Simulation summary

compound & space group & case & experiment & method & remark & result \\
\hline
Ru5Ag2 & I4/mmm & in the unit cell of Ag2Cu5 & - & PBEsol & - & lowest zone-center optical phonon frequency (negative if imaginary) 110.5 cm⁻¹ \\
MoCrSi3C5 & R3m & - & - & r2SCAN & - & lowest zone-center optical phonon frequency (negative if imaginary) 95.15 cm⁻¹ \\
Ru7Ti & P-6m2 & - & - & optB86b-vdW & - & DOS within ~0.2 eV of EF 1.000 states/eV per atom \\
KCdP & P-6m2 & - & - & rSCAN & - & calculated electronic band gap 0.52 eV \\
AlSb (aluminum antimonide) & P4_2/mnm & - & AlSb (zincblende, F-43m): smallest direct gap = 2.3 eV (295 K, critical point E0, electroreflectance) & r²SCAN+D3(BJ) & - & calculated Eg (direct) 1.304 eV \\
ordered LiSr0.5Ca0.5As & P-3m1 & - & - & WC & - & calculated Eg (direct) 1.260 eV \\
ZnNb6Ta & Pm-3 & - & - & r2SCAN & doubtful & ρ(300 K) 122.3 micro-ohm cm \\
Ga2ZnCuBa2 & P-6m2 & - & - & HSE06 & doubtful: it includes the strain energy of another functional's geometry & E_f -0.24 eV per atom \\
GaInNSb & Pmn2_1 & - & - & r2SCAN & - & E_f 0.00 eV per atom \\
Si4GeSn3 & Pmm2 & at 0.5 GPa & - & SCAN+rVV10 & - & DOS within ~0.2 eV of EF 0.023 states/eV per atom \\
Ag4ScMg3 & P4/mmm & - & - & WC & - & DOS within ~0.2 eV of EF 0.477 states/eV per atom \\
BaRbCO3F & P-6m2 & - & - & vdW-DF3-opt2 & doubtful & harmonic average of the effective mass of holes over crystal directions 4.042 m0 \\
InCuSn & F-43m & - & - & HSE06 & - & bulk modulus B0 64 GPa \\
CoFeMn2 & Pmm2 & at a pressure of 4 GPa & - & PBEsol & - & V/N 9.9 Å³/atom \\
SrO (strontia) & P6_3mc & in the unit cell of BaO & unstrained SrO (Fm-3m): static permittivity = 13 & r2SCAN & doubtful: two programs disagree under PBEsol & ε(0) 12.5 \\
InAlP2 & C2/m & - & In0.5Al0.5P (zincblende random alloy, F-43m): smallest direct gap = 2.6 eV (film, low-temperature optical absorption) & PBEsol & - & calculated electronic band gap 0.00 eV \\